DFT results

According to PBE, hexagonal Cu2SnBi [P-6m2, No. 187] (remark: doubtful) has an average Fermi velocity of 8.453 10⁵ m/s. At the PBE level, L12 TiPt3 [Pm-3m, No. 221] shows an average Fermi velocity of 2.714 10⁵ m/s. At the PBE level, L12 Fe3Ni [Pm-3m, No. 221] ((111) plane strained biaxially by -3.6%, remaining dimensions unchanged) (remark: doubtful) shows an average Fermi velocity of 2.465 10⁵ m/s. At the PBE level, rock-salt silver monofluoride shows an average Fermi velocity of 2.178 10⁵ m/s. At the SCAN level, rhombohedral EuSrSeTe [R3m, No. 160] shows an average Fermi velocity of 1.365 10⁵ m/s and a largest single-site spin moment (m_max) of 6.656 μ_B. Measurements on unstrained Mn3Ga (I4/mmm) find an ordered moment of 2 μB (powder, for Mn, neutron diffraction). According to PBE, cubic Mn3Ga [Fm-3m, No. 225] ((001) plane strained biaxially by +1%, remaining dimensions unchanged) (remark: not the ground state) has an average Fermi velocity of 1.502 10⁵ m/s, a largest single-site spin moment (m_max) of 1.370 μ_B, a strain energy per atom of 2.154 meV atom⁻¹ and an avg. in-plane stress (+ = tension) of 3.785 GPa. According to PBEsol, tetragonal InAl2 [I4/mmm, No. 139] (at 8 gigapascals) (remark: doubtful) has an average Fermi velocity of 11.75 10⁵ m/s. At the PBEsol level, cubic SiSn [Pm-3m, No. 221] shows an average Fermi velocity of 13.62 10⁵ m/s and an energy relative to the R3m phase of 235.4 meV atom⁻¹.